Computed values

Cu2Mg7Zn19Te27 in Imm2, #44 by r2SCAN → calculated energy gap 1.51 eV
CsSiCl2F3 in R3, #146 by HSE06 → calculated energy gap 7.49 eV
Co4Ge3As in P-1, #2 by r2SCAN → calculated energy gap 0.00 eV
SrNdAlGeO6 in C2/c by HSE06 (remark: 4f levels left out) → calculated energy gap 5.42 eV
Mg4SnAs4 in Pnma, #62 by HSE06 → calculated energy gap 1.03 eV
Lu2YC in Immm by r2SCAN+D4 → calculated energy gap 0.00 eV
Zr2N2Te in I4/mmm, #139 by HSE06 → calculated energy gap 0.37 eV
CaCuP in P6_3/mmc, #194 by r2SCANh → calculated energy gap 0.50 eV [experiment: CaCuP (hexagonal, planar Cu-P sheets, P63/mmc): optical gap 2.5 eV (film, optical transmission and reflection)]
CuZnSeCl in Pmmn by HSE06+D3 → calculated energy gap 1.26 eV
CaBi30TcSe40S8 in P1, #1 by HSE06 → calculated energy gap 0.78 eV
Ga2TiSe4 in P3m1, #156 by HSE06 → calculated energy gap 0.64 eV
HfTi14Sn4TcO40 in P-1, #2 by HSE06 → calculated energy gap 2.89 eV